Simulation summary

## tetragonal W₅Mo (P4/mmm)
DFT-PBEsol results
calculated electronic band gap: 0.0 eV

## orthorhombic CaLaIrCu (Amm2)
DFT-r2SCAN results
lowest zone-center optical phonon frequency (negative if imaginary): 80.22 cm^-1

## rhombohedral NiPt (R3̄m)
PBEsol+SOC results
D(E) averaged from about 0.2 eV below to about 0.2 eV above E_F: 1.606 states/eV per atom
highest spin moment of any atom: 0.744 Bohr magnetons
magnitude of the largest atomic orbital magnetic moment: 0.069 Bohr magnetons
lab value: Ni0.5Pt0.5 (alloy, Fm-3m): ordered moment = 0.28 μB (for Ni, magnetic diffuse neutron scattering)

## trigonal RhPtNiAl₃ (P3m1), -4.5% equibiaxial strain in (0001)
DFT-PBEsol results
ρλ figure of merit for c-axis transport: 8.301 10⁻¹⁶ Ω m²
strain energy: 64.88 meV/atom
average in-plane stress (tensile positive): -17.61 GPa

## rhombohedral K₂RbErI₆ (R3)
SevenNet-l3i5 (machine-learned potential) results
lowest zone-center optical phonon frequency (negative if imaginary): 21.74 cm^-1

## rhombohedral SiBr₃ (hexabromodisilane) (R3̄), at 1 GPa
HSE06+D3 results
calculated direct band gap: 5.425 eV

## rhombohedral Zn₂TiSnO₆ (R3), fixed Zn₂HfSnO₆ cell
DFT-r2SCAN results
remark: without LO-TO splitting
maximum zone-center phonon frequency (no LO-TO splitting): 640 cm^-1

## tetragonal TiTaNiAu (P4mm)
DFT-HSE06 results
remark: doubtful: it includes the strain energy of another functional's geometry
E_f: -0.3 eV atom⁻¹

## tetragonal ordered NaBr₀.₅Cl₀.₅ (P4/nmm), 4/4 superlattice
AM05 results
volume: 25 Å³/atom

## monoclinic K₂AuCuS₂ (C2/m)
DFT-r2SCAN results
S-site bond length averaged over the 2 nearest neighbours: 2.250 angstrom

## Ge4F4I3Br (Cm)
DFT-HSE06 results
calculated electronic band gap: 3.3 eV

## NaLaTe2 (R-3m)
DFT-r2SCAN results
electron effective mass m*: 0.52 m_e

## cubic InB₃N₄ (P4̄3m), +1% equibiaxial strain in (111)
DFT-r2SCAN results
strain energy: 2.440 meV/atom
average in-plane stress (tensile positive): 5.199 GPa

## tetragonal RaAuSeF (P4/nmm), -1% equibiaxial strain in (110)
DFT-HSE06 results
lowest zone-center optical phonon frequency (negative if imaginary): -57.09 cm^-1

## MgZn2In2O6 (R3m)
HISS results
calculated electronic band gap: 3.4 eV

## monoclinic Mg₂NiN₂ (C2/m), -1.5% equibiaxial strain in (001)
PET-MAD-S 1.6 (machine-learned potential) results
volume: 12 Å³/atom